Within HSE06, orthorhombic O4 Pb1 Sr3 (space group Amm2, No. 38) is found to have a computed direct gap E_g,dir of 2.678 eV. trigonal Mg6 S5 Se1 (space group P-3m1, No. 164) was studied in HSE06, where its electron effective mass equals 0.33 m₀. Within PBEsol, PdNi3Si4 (space group Amm2) (-2% biaxial strain in the (100) plane) is found to have a near-Fermi-level density of states (DOS, window half-width ≈ 0.2 eV) of 0.269 states/eV per atom, a total energy per atom referenced to zero strain of 7.204 meV atom⁻¹ and an average of the two in-plane principal stresses (tension taken as positive) of -4.710 GPa. hexagonal Ga1 Sn1 Zn2 Zr2 (space group P-6m2, No. 187) was studied in HSE06, where its bulk modulus K equals 112 GPa. Within PBEsol, HfTi2Zn3 (space group P-3m1) is found to have a near-Fermi-level density of states (DOS, window half-width ≈ 0.2 eV) of 0.372 states/eV per atom, a G_H of 54.07 GPa, an E_VRH of 142.1 GPa, a single-crystal elastic constant C11 of 233.1 GPa, a single-crystal elastic constant C12 of 86.06 GPa and a single-crystal elastic constant C13 of 61.88 GPa. Within r²SCAN+SOC, orthorhombic Cd3 S2 Se2 Sn1 (space group Cmmm, No. 65) is found to have a cell volume per atom of 22.6 A^3/atom. Within optB88-vdW, rhombohedral ordered Sn₀.₄Si₀.₄Ge₀.₂ (space group R3m, No. 160) (-2.4% [0001] uniaxial strain) is found to have a computed E_g of 0.00 eV. cubic Ca1 La1 Mg2 (space group Fm-3m, No. 225) was studied in r2SCAN, where its near-Fermi-level density of states (DOS, window half-width ≈ 0.2 eV) equals 0.858 states/eV per atom, its average v_F equals 3.789 10⁵ m/s, its G_H equals 19.49 GPa, its E_VRH equals 48.35 GPa, its single-crystal elastic constant C11 equals 43.92 GPa and its single-crystal elastic constant C12 equals 24.61 GPa. Within HSE06, monoclinic B1 Ba1 Li1 Se3 (space group C2/m, No. 12) (under 6 GPa) is found to have a cell volume per atom of 21.7 A^3/atom. Within HSE06, trigonal Al2 Pt9 Sn1 (space group P-3m1, No. 164) is found to have a near-Fermi-level density of states (DOS, window half-width ≈ 0.4 eV) of 0.437 states/eV per atom, a G_H of 87.83 GPa, an E_VRH of 235.0 GPa, a single-crystal elastic constant C11 of 364.9 GPa, a single-crystal elastic constant C12 of 183.4 GPa and a single-crystal elastic constant C13 of 177.7 GPa. Within HSE06, hexagonal In1 Zn1 Zr1 (space group P6₃/mmc, No. 194) is found to have a near-Fermi-level density of states (DOS, window half-width ≈ 0.4 eV) of 0.291 states/eV per atom. Within HISS, SrMgZnGa2 (space group I-4m2) (at 1 GPa) is found to have a computed E_g of 0.00 eV. trigonal Au2 Cd2 Mg1 Y1 (space group P-3m1, No. 164) (+0.5% (0001) biaxial strain) was studied in HSE06, where its computed E_g equals 0.00 eV. tetragonal La2 Pt1 Se1 (space group P4/mmm, No. 123) was studied in mBEEF, where its cell volume per atom equals 27.9 A^3/atom. rhombohedral K3 Se1 Ta1 Te3 (space group R3m, No. 160) was studied in PBEsol, where its cell volume per atom equals 36.3 A^3/atom. L12 Ni₃Fe (space group Pm-3m, No. 221) (-1% [110] uniaxial strain) was studied in r2SCAN, where its D_calc equals 8.918 g/cm^3, its mean nearest-neighbour distance equals 2.460 Å, its smallest first-neighbour distance of iron equals 2.460 Å, its longest Fe–neighbour distance in the first coordination sphere equals 2.485 Å and its mean strain normal to the load axis equals 0.266 %. Within PBEsol, wurtzite CdS (space group P6₃mc, No. 186) (under 1.5 GPa) is found to have a cell volume per atom of 24.3 A^3/atom. When CdS (P63mc) at ambient pressure is measured, the volume is 25.12 Å³/atom (diffraction). Within r²SCAN+D3(BJ), orthorhombic O2 S1 (space group P2₁2₁2₁, No. 19) (under 8 GPa) is found to have a lattice parameter a of 3.739 Å, a b-axis lattice constant of 5.093 Å, a c-axis length of 7.911 Å, a D_calc of 2.824 g/cm^3, a mean nearest-neighbour distance of 1.443 Å and a smallest first-neighbour distance of oxygen of 1.438 Å. When O2 S1 (phase not stated) at ambient pressure is measured, the density is 1.928 g/cm³ (82 K). Within r2SCAN, monoclinic K1 N1 O5 Zr1 (space group C2/c, No. 15) is found to have a softest optical mode frequency at q = 0 (negative if unstable) of -188.2 1/cm, an ε_∞ (isotropic average) of 3.732 and a n_∞ (orientational average) of 1.932. Pd (-0.75% (111) biaxial strain) was studied in PET-MAD-S 1.6 (machine-learned potential), where its cell volume per atom equals 14.8 A^3/atom. In experiments on unstrained Pd (Fm-3m), the volume is 14.71 Å³/atom (diffraction). Within SCAN, Ti2SiGe3 (space group C2) (remark: doubtful: it includes the strain energy of another functional's geometry) is found to have a heat of formation of -0.47 eV atom⁻¹. Within SevenNet-0 (machine-learned potential), L12 ZrAl₃ is found to have a softest optical mode frequency at q = 0 (negative if unstable) of 172.1 1/cm. hexagonal Li1 Nb1 O2 (space group P6₃/mmc, No. 194) (-2% [11-20] uniaxial strain) was studied in PBEsol, where its computed direct gap E_g,dir equals 1.540 eV. Within RS-DDH, tetragonal Na2 O4 Te1 (space group I4/mmm, No. 139) is found to have a computed direct gap E_g,dir of 5.148 eV. 2H-WTe₂ (-0.8% [0001] uniaxial strain) was studied in vdW-DF-cx, where its total energy per atom referenced to zero strain equals 0.157 meV atom⁻¹ and its uniaxial stress (tension positive) equals -0.334 GPa. ZrHfZn4 (space group F-43m) was studied in PBEsol, where its computed E_g equals 0.00 eV. tetragonal Pt1 Ru1 (space group P4/mmm, No. 123) was studied in r²SCAN+rVV10, where its cell volume per atom equals 14.2 A^3/atom. monoclinic Pt2 Sc2 Zn1 (space group C2/m, No. 12) was studied in rev-vdW-DF2, where its near-Fermi-level density of states (DOS, window half-width ≈ 0.4 eV) equals 0.644 states/eV per atom. hexagonal Ga1 Pd2 Y1 (space group P6₃/mmc, No. 194) (under 9 GPa) was studied in r2SCAN (remark: without LO-TO splitting), where its highest phonon wavenumber at q = 0 (without LO–TO splitting) equals 216 1/cm. Within MS-PBEl, trigonal In1 Lu1 Mg2 Y2 (space group P-3m1, No. 164) is found to have a cell volume per atom of 26.5 A^3/atom. Within PET-OMat-S (machine-learned potential), tetragonal Co1 Ru1 Sc1 Zr1 (space group P4mm, No. 99) (+1.2% (100) biaxial strain) is found to have a total energy per atom referenced to zero strain of 4.153 meV atom⁻¹ and an average of the two in-plane principal stresses (tension taken as positive) of 3.285 GPa. Within PBEsol, cubic Au1 P1 Sr2 (space group Fm-3m, No. 225) (remark: without LO-TO splitting) is found to have a highest phonon wavenumber at q = 0 (without LO–TO splitting) of 156 1/cm.